Simulation summary

The (010) surface of In4AlP3Sb2 (Cm) (6.4 Å film) was studied in DFT (PBEsol), where its computed smallest direct gap equals 0.637 eV. Within DFT (PBE), the (0 1 0) facet of orthorhombic CaSrSi (Pnma) (t_film = 7.3 Å) (remark: doubtful: the gap is so narrow that the bands may be crossed or inverted) is found to have a computed smallest direct gap of 0.173 eV. The (10-10) facet of wurtzite aluminum phosphide (P6_3mc) (t_film = 10.0 Å) was studied in HSE06@PBE, where its computed smallest direct gap equals 2.728 eV. As measured, bulk AlP (F-43m) has a smallest direct gap of 3.6 eV (298 K, at zone centre). rhombohedral ZnHgSSe (R3m) was studied in HSE06@PBE, where its computed smallest direct gap equals 1.209 eV. A sheet of monoclinic SnSSe (C2/m) (1L) was studied in GLLB-SC, where its computed smallest direct gap equals 1.777 eV. rhombohedral MgCdO2 (R-3m) was studied in r2SCAN meta-GGA, where its computed smallest direct gap equals 2.508 eV. The (11-20) facet of rhombohedral zinc silicon nitride (R3m) (t_film = 9.2 Å) was studied in HSE06@PBE, where its computed smallest direct gap equals 2.470 eV. Within DFT (PBEsol), Sc3Al2N5 (C2/m) is found to have a computed smallest direct gap of 1.419 eV. Within revPBE+D3(BJ), a sheet of monoclinic SnGeS2Se2 (Pm) (2 ML) is found to have a computed smallest direct gap of 0.358 eV. The (0 1 0) facet of shcherbinaite (vanadium pentoxide) (t_film = 11.7 Å) was studied in DFT-LDA, where its computed smallest direct gap equals 1.538 eV. In the lab, bulk V2O5 (Pmmn) shows a smallest direct gap of 2.3 eV (powder, diffuse reflectance). Within HSE06@PBE, monoclinic Ga3Se2S (Cm) is found to have a computed smallest direct gap of 1.762 eV. Within DFT (PBE), the (1 0 0) facet of tetragonal MgSnO2 (P4/nmm) (t_film = 9.3 Å) is found to have a computed smallest direct gap of 1.222 eV. The (001) surface of α-Sn (Fd-3m) (16.4 Å film, hydrogen-capped) was studied in PBE+D3(BJ), where its computed smallest direct gap equals 0.256 eV. Experimentally, bulk Sn (α (gray tin), Fd-3m) has a band gap of 0.0 eV (zero-gap). A sheet of rhombohedral Sb2Se2Te (R3m) (2 ML) was studied in PBE+D3(BJ), where its computed smallest direct gap equals 0.415 eV. A (100) film of GeSiN2O (slab thickness of about 10 Å, indexed in the ordered cell, N atoms nearest the surface replaced with P) was studied in PBE0@PBE, where its computed smallest direct gap equals 3.732 eV. Within DFT (PBE), the (11-20) facet of trigonal In3PAsSb (P3m1) (t_film = 8.7 Å) is found to have a computed smallest direct gap of 0.923 eV.